GGA-PBEsol run on WPO5 (Pnma), under uniaxial strain of -1% in the [010] direction finished: ΔE vs. the undeformed cell = 0.787 meV per atom, applied uniaxial stress (σ > 0 for tension) = -1.538 GPa
GGA-PBE run on ordered Zr0.5Ti0.5Si (P21/m), (010) biaxial strain, ε = -0.5% finished: maximum first-shell bond length around silicon = 2.846 Å, out-of-plane strain normal to (010) = 0.376 %
SCAN run on Al3NiPtMo (Amm2) (remark: doubtful: it includes the strain energy of another functional's geometry) finished: E_f = -0.72 eV/atom
GGA-PBE run on hexagonal yttrium orthoaluminate finished: atomic volume = 12.0 A^3/atom [observed: volume = 12.34 Å³/atom (diffraction)]
LAK run on Al4CoRhNb2 (R-3m), at a pressure of 12 GPa finished: maximum local spin moment = 1.730 μB
MACE-MPA-0 (machine-learned potential) run on NbHf2TiO8 (P2) finished: atomic volume = 13.5 A^3/atom
HSE06@PBE run on ordered Ga0.5Al0.5N (R3m), (11-20) biaxial strain, ε = +3% finished: calculated electronic band gap = 3.40 eV
GGA-PBEsol run on CdK4AsP (R3m) (remark: without LO-TO splitting) finished: maximum zone-center phonon frequency (no LO-TO splitting) = 334 1/cm